First-principles data

When AgPb3 (Pm-3m) is calculated with DFT (PBEsol), the bulk modulus B is 55 GPa. When Zr2HfC3 (I4/mmm) is calculated with DFT (PBEsol), the bulk modulus B is 242 GPa. We ran PET-OMAD-S (machine-learned potential) on ordered KMg0.5Zn0.5F3 (Fm-3m) and found that its bulk modulus B is 74 GPa. We ran DFT (PBEsol) on In2AlP3 (I-4m2) and found that its bulk modulus B is 73 GPa. When aluminum arsenide (AlAs) ((001) biaxial strain, ε = -1.5%) is calculated with DFT (PBEsol), the bulk modulus B is 77 GPa. In the lab, unstrained AlAs (zincblende, F-43m) shows a bulk modulus of 77 GPa. When β-mercury sulfide is calculated with DFT-LDA, the bulk modulus B is 67 GPa. Experiment gives HgS (phase not stated) a bulk modulus of 68.6 GPa. When Hf2TiCN2 (P-3m1) is calculated with DFT (PBEsol), the bulk modulus B is 270 GPa. When NaCl-type calcium telluride is calculated with DFT-LDA, the bulk modulus B is 45 GPa. Experiment gives it a bulk modulus of 42 GPa (rock-salt). When germanium (Ge) (pressurized to 6 GPa) is calculated with DFT (PBEsol), the bulk modulus B is 95 GPa. In experiments on Ge (Fd-3m) at ambient pressure, the bulk modulus is 77 GPa (298 K). When defect chalcopyrite HgIn2Te4 is calculated with PET-OMAD-S (machine-learned potential), the bulk modulus B is 23 GPa. In experiments on HgIn2Te4 (defect stannite, I-42m), the bulk modulus is 29.9 GPa (single crystal, 77 K, ultrasonic). We ran PET-OMAD-S (machine-learned potential) on CsRbCl2 (P4/mmm) and found that its bulk modulus B is 14 GPa. We ran PET-OMAD-S (machine-learned potential) on Cd2ZnS3 (P3m1) and found that its bulk modulus B is 64 GPa. When matlockite (PbFCl) (P4/nmm) is calculated with DFT (PBEsol), the bulk modulus B is 58 GPa. When ordered Sn0.25Si0.75 (P3m1) ((0001) biaxial strain, ε = -1.6%) is calculated with DFT (PBEsol), the bulk modulus B is 82 GPa. We ran PET-OMAD-S (machine-learned potential) on Y3TlZn2 (P-3m1) and found that its bulk modulus B is 61 GPa. When scheelite strontium tungstate (I41/a) is calculated with DFT (PBEsol), the bulk modulus B is 72 GPa. In experiments on it, the bulk modulus is 63 GPa (scheelite, powder, ADXRD in diamond-anvil cell). When Zn3In2 (R-3m) is calculated with PET-OMAD-S (machine-learned potential), the bulk modulus B is 51 GPa. We ran DFT (PBEsol) on rock-salt barium telluride and found that its bulk modulus B is 32 GPa. As measured, it has a bulk modulus of 29.4 GPa (high-pressure x-ray diffraction). When ordered ScSb0.75P0.25 (Pm-3m) is calculated with PET-OMAD-S (machine-learned potential), the bulk modulus B is 73 GPa. When TiAl2 (Cmcm) is calculated with DFT (PBEsol), the bulk modulus B is 110 GPa. We ran DFT (PBEsol) on VZr2CN2 (P3m1) and found that its bulk modulus B is 266 GPa. We ran PET-MAD-S 1.6 (machine-learned potential) on ScGaAlN3 (I4mm) and found that its bulk modulus B is 224 GPa. When WMoC (P3m1) is calculated with r2SCAN meta-GGA, the bulk modulus B is 309 GPa. We ran EAM (force field) on Ta3W3Al2 (R32) and found that its bulk modulus B is 214 GPa.